Simulation summary

We ran DFT (r2SCAN) on WMo3 [C2/m, #12] (-1.5% biaxial strain parallel to (010)) and found that its average volume per atom is 15.5 Å³ per atom.

When rock-salt PbSe [Fm-3m] is calculated with DFT (r2SCAN), the cell parameter a is 6.179 Å, the theoretical density is 8.057 g cm⁻³ and the average nearest-neighbor distance ⟨d_NN⟩ is 3.090 Å. Experiment gives it a = 6.152 Å (rock-salt) and a density of 8.15 g/cm³ (300 K).

When α-Sr3P2O8 ([11-20] axis strained uniaxially by -1%) is calculated with DFT (r2SCAN), the average volume per atom is 12.7 Å³ per atom. Measurements on unstrained Sr3P2O8 (R-3m) find a volume of 12.76 Å³/atom (diffraction).

When Rb2CaH2Cl2 [P4/mmm, #123] is calculated with HSE06@PBE, the calculated band-gap energy is 4.96 eV.

When ZrTiS4 [P-3m1, #164] (+2.4% biaxial strain parallel to (0001)) is calculated with PBE+D3(BJ) (remark: doubtful: the gap is so narrow that the bands may be crossed or inverted), the calculated band-gap energy is 0.12 eV.

When a freestanding sheet of ZrSSe is calculated with HSE06@PBE, the calculated lowest direct bandgap is 2.387 eV.

We ran DFT (PBEsol) on HfCo3Al2 [P6/mmm, #191] and found that its magnetization M is 0.09 μB/atom.

When AlBN2 [P-4m2, #115] (+1% biaxial strain parallel to (100)) is calculated with PBEsol+D3 (remark: doubtful), the directionally averaged hole effective mass (harmonic mean) is 0.724 m_0.

We ran DFT (LDA) on rhombohedral BiFeO3 [R3c] (+3% uniaxial strain along [0001], other dimensions held) (remark: not the ground state) and found that its calculated band-gap energy is 0.00 eV.

When InGaS3 [R3c] is calculated with DFT (LDA) (remark: doubtful: it includes the strain energy of another functional's geometry), the ΔH_f is -0.65 eV/atom.

When YSc2Ga3N6 [Cm] is calculated with DFT (PBE), the conduction-band effective mass is 0.44 m_0.

We ran DFT (LDA) on SnS2 (tin disulfide) [I-42d, #122] (remark: doubtful: it includes the strain energy of another functional's geometry) and found that its relative total energy (Fd-3m phase taken as zero) is 132.5 meV/atom.

We ran HSE06@PBE on SrHfO3 (strontium hafnate) [P4/mbm, #127] ([110] axis strained uniaxially by +1.5%) and found that its calculated lowest direct bandgap is 5.690 eV. Experiment gives SrHfO3 (Pnma) a band gap of 6.1 eV (film, spectroscopic ellipsometry).

We ran PET-MAD-S 1.6 (machine-learned potential) on VMoN2 [P3m1] (P3m1 order with 19% unlike pairs) and found that its average volume per atom is 9.3 Å³ per atom.

When Mn5FeGa2O12 [Cm] is calculated with PBE+U, the average volume per atom is 10.4 Å³ per atom.

When Mn3InC [Pm-3m, #221] (constrained to the Ti3InC lattice) is calculated with DFT (PBEsol), the magnetization M is 1.88 μB/atom.